Calculated properties

cubic BaF₂, +1.6% uniaxial strain along [111], other dimensions held by DFT (PBE) => lowest optical phonon at the zone centre (negative if imaginary) 151.3 cm⁻¹, mean electronic relative permittivity 2.317 [measured: unstrained BaF2 (Fm-3m): electronic permittivity = 2.12 (295 K, infrared reflectivity)]